| crystal | space group | system | expt. | theory | mean atomic volume [A^3/atom] |
|---|---|---|---|---|---|
| Ta<sub>2</sub>NbVO<sub>10</sub> | Pm, monoclinic | at a pressure of 4.5 GPa | - | PBE | 13 |
| Y3GaO6 | R3 | - | - | PBE | 13 |
| GeSn<sub>5</sub>N<sub>8</sub> | F-43m, cubic | uniaxial strain ∥ [001]: +3% | - | r²SCAN | 13 |
| RuRh | R-3m | - | - | PET-OMat-S (machine-learned potential) | 14 |
| SnSi<sub>3</sub>CGe<sub>3</sub> | Cm, monoclinic | uniaxial strain ∥ [001]: +1.2% | - | PBE | 20 |
| WMo<sub>3</sub> | P2/m, monoclinic | under biaxial strain of -0.75% in the (001) plane | - | PBEsol | 15 |
| MoP | Fm-3m, cubic | - | MoP (P-6m2): volume = 14.35 Å³/atom (diffraction) | PBE | 15 |
| Ba2TiSnO6 | P4/mmm | -0.8% biaxial strain in the (100) plane | - | PET-OMat-S (machine-learned potential) | 14 |
| BaAgAs | P63/mmc | - | volume = 27.32 Å³/atom (diffraction) | PET-OMAD-S (machine-learned potential) | 27 |
| La<sub>2</sub>NiSiTe<sub>6</sub> | P4/mmm, tetragonal | - | - | PET-OMat-S (machine-learned potential) | 29 |
| WMo<sub>2</sub>S<sub>6</sub> | P3m1, trigonal | uniaxial strain ∥ [11-20]: +2% | - | PET-OMAD-S+D3(BJ) (machine-learned potential) | 16 |
| Ti2Ge2SeS | P4mm | - | - | LDA | 16 |
| Mo<sub>3</sub>C<sub>2</sub>P | R32, rhombohedral | under biaxial strain of +2% in the (0001) plane | - | PBE | 12 |
| Pb2ZrHfO6 | Pmm2 | +0.8% uniaxial strain along [001] | - | CHGNet 0.3.0 (machine-learned potential) | 15 |
| ZrTi<sub>3</sub>O<sub>8</sub> | P1, triclinic | - | - | PBE | 12 |
| SnGe<sub>3</sub> | C2/m, monoclinic | - | - | PBE | 27 |
| Pd | - | - | volume = 14.71 Å³/atom (diffraction) | WC | 15 |
| HfZr<sub>2</sub>TiO<sub>8</sub> | P-42m, tetragonal | at a pressure of 10 GPa | - | PBEsol | 10 |
| InSbSeTe2 | R3m | - | - | PET-MAD-S 1.6+D3(BJ) (machine-learned potential) | 30 |
| Pd<sub>6</sub>GeBi | R-3m, rhombohedral | under biaxial strain of -1.5% in the (0001) plane | - | MACE-MPA-0 (machine-learned potential) | 16 |
| Ta<sub>3</sub>Mg | Pm-3n, cubic | - | - | PET-OMAD-S (machine-learned potential) | 18 |
| Ti<sub>5</sub>CN<sub>4</sub> | R-3m, rhombohedral | under biaxial strain of -1% in the (0001) plane | - | GFN1-xTB (tight binding) | 9 |
| WRu<sub>3</sub>O<sub>8</sub> | P2/m, monoclinic | under biaxial strain of +3% in the (001) plane | - | r²SCAN | 11 |
| CuCoAl<sub>2</sub> | I4/mmm, tetragonal | - | - | revPBE | 13 |